Computed values

Task: estimate the a learned potential, on a structure that the potential relaxed and DFT didn't result for HoTe (space group #194).
Answer: equilibrium volume V_0 from ML force field relaxation only (no DFT relaxation) 28.34 Å3/atom, energy of formation ΔE_f from a machine-learned interatomic potential at the geometry optimized with that potential rather than DFT -1.462 eV/atom and energy relative to competing phases from a machine-learning potential, on a geometry optimized with the potential but not with DFT 63 meV per atom
As measured, HoTe (Fm-3m) has a volume of 27.67 Å³/atom (diffraction).

Task: estimate the r²SCAN result for chalcopyrite CuInS₂ (space group #122).
Answer: cell volume per atom 21.2 Å3/atom
Measurements on it find a volume of 21.04 Å³/atom (diffraction).

Q: What does r²SCAN give for Ca₃MgZn₆N₆F₂ (space group #160)?
A: The G is 64 GPa and the Young's modulus E is 161 GPa.

Q: What does r²SCAN give for CaNbO₂F (space group #57)?
A: The compression modulus is 134 GPa.

Task: estimate the r2SCAN+rVV10 result for Cu₂ZnGaSi₂P₃S₃ (space group #3).
Answer: G 49 GPa and Young's modulus E 126 GPa

Task: estimate the r²SCAN result for the (111) surface of Ca2Si (space group Fm-3m).
Answer: ionisation energy 2.88 eV

Q: What does r²SCAN give for the (100) surface of ZnSiSb2 (space group I-42d)?
A: The surface energy is 0.63 J/m².

Task: estimate the r2SCAN, from the optical spectrum result for KMo3Se3 (space group P63/m).
Answer: ħω_p (Drude) 1.74 eV

Q: What does B3LYP give for GeO₂ (space group #224)?
A: The theoretical energy gap is 3.42 eV.
Experiment gives GeO2 (rutile, P42/mnm) a band gap of 4.68 eV.

Task: estimate the AMSET without the carriers' screening of phonons (r2SCAN's bands fitted to HSE06's, with spin-orbit coupling) result for ordered CdSb₀.₅As₀.₅ (space group #19) (temperature: 600, bands: hse06, carriers: electrons, doping: 19).
Answer: polar optical phonon (POP) fraction of intrinsic electron scattering at 600 K 89 %, polar optical phonon scattering rate of electrons in the pure crystal at 600 K 55.1 per ps, electrical conductivity σ calculated with AMSET for 10¹⁹ cm⁻³ electron doping at 600 K 144 S/cm and n-type Seebeck coefficient S (10¹⁹ cm⁻³, 600 K, AMSET) -350 uV/K

Task: estimate the r²SCAN result for BaAcC₄ (space group #12) (wavelength: 633, thickness: 10).
Answer: a* value 40, color coordinate b* 47, C*_ab 62, flat-surface absorptance averaged over the solar spectrum 47 %, luminous transmittance in daylight (10 nm film) 96 % and width of the energy window where the principal components of Re ε differ in sign 0.09 eV

Q: What does r2SCAN+rVV10 give for an Ir₂GeTe(010) slab (space group #26)?
A: The surface energy is 0.41 J/m².